DFT results

When unstrained GeSe (Pnma) is measured, the band gap is 1.2 eV (optical).
Q: What does rSCAN give for alpha-GeSe (Pnma) (-0.75% uniaxial strain along [001])?
A: The calculated band gap is 1.0 eV.

Q: What does HSE06@PBE give for ZrHfY₄O₁₀ (Amm2) (+2.25% equibiaxial strain in (100))?
A: The calculated smallest direct gap is 5.785 eV.

In experiments on unstrained LiTaO3 (R3c), the volume is 10.57 Å³/atom (293 K, diffraction).
Q: What does DFT-PBEsol give for ferroelectric LiTaO3 (R3c) (-2.4% biaxial strain in the (11-20) plane)?
A: The volume is 10 Å³/atom.

Task: estimate the DFT-PBEsol result for hafnium zirconate (Pc) (+0.5% equibiaxial strain in (010)).
Answer: strain energy 0.457 meV per atom and average in-plane stress (tensile positive) 1.267 GPa

Q: What does DFT-r2SCAN give for In₂NSb (R3m) (remark: doubtful)?
A: The mean magnitude of the group velocity on the Fermi surface is 5.009 10⁵ m/s.

Q: What does PBE0 give for Lu2Si3N4O3 (P-421m)?
A: The calculated smallest direct gap is 5.323 eV.

Task: estimate the DFT-HSE06 result for BiCuCs₂F₆ (Fm3̄m).
Answer: calculated smallest direct gap 3.094 eV

When Sn (I41/amd) is measured, the volume is 27.05 Å³/atom (diffraction).
Task: estimate the DFT-PBE result for simple cubic elemental tin.
Answer: volume 30 Å³/atom

Q: What does DFT-PBEsol give for ZnCdSSe (P3m1)?
A: The volume is 23 Å³/atom.

Task: estimate the DFT-PBEsol result for MgCdZnS3 (P3m1).
Answer: calculated smallest direct gap 1.249 eV

Experimentally, Si3N4 (P63) has a formation enthalpy of -828 kJ/mol, or -1.226 eV/atom (powder, 298.15 K, fluorine combustion calorimetry).
Q: What does PW91 give for willemite-II Si3N4 (I-43d)?
A: The E_f is -1.1 eV/atom.

Q: What does PET-OMat-S (machine-learned potential) give for ScTiN2 (P4/mmm)?
A: The B_0 is 226 GPa.

Q: What does HSE06@PBE give for Al₂GaP₃ (P3m1) (-1% equibiaxial strain in (112̄0))?
A: The calculated smallest direct gap is 2.922 eV.

Q: What does DFT-PBEsol give for PbZn4Se5 (I4/mmm) (at 2 GPa)?
A: The volume is 20 Å³/atom.

Task: estimate the PET-OMat-S (machine-learned potential) result for ZnCdSe₂ (Cm) (-0.8% equibiaxial strain in (001)).
Answer: strain energy 0.772 meV per atom and average in-plane stress (tensile positive) -0.584 GPa

As measured, SrSnO3 (Pnma) has a volume of 13.07 Å³/atom (diffraction).
Q: What does rigid-ion Morse (force field) give for SrSnO3 (P4/mbm)?
A: The volume is 13 Å³/atom.

Q: What does PBEsol+U give for NiMgO₂ (P3̄m1)?
A: The max. atomic spin moment m_s is 1.738 Bohr magnetons.

Task: estimate the DFT-PBEsol result for AlScN₂ (Pna2₁).
Answer: volume 12 Å³/atom

Task: estimate the AM05 result for La2ScAlO6 (P4/mmm) (at 8 GPa).
Answer: conduction-band effective mass 0.52 m0

Task: estimate the HSE06@PBE result for MgCd2ZnS4 (Pm) (-1.2% biaxial strain in the (001) plane).
Answer: calculated smallest direct gap 2.772 eV

Q: What does RPBE give for KMgSb (P4/nmm) (on the lattice of KMgBi)?
A: The B_0 is 13 GPa.

Q: What does DFT-PBEsol give for Ta2Si (I4/mcm)?
A: The ρλ along the c-axis is 16.12 10⁻¹⁶ Ω m².

Q: What does MACE-MPA-0 (machine-learned potential) give for W₃SO₁₂ (Pmmm) (remark: without LO-TO splitting)?
A: The top zone-centre optical mode is 989 cm^-1.

Task: estimate the DFT-PBE result for GaYN₂ (P3m1) (in the unit cell of InGaN₂).
Answer: conduction-band effective mass 0.18 m0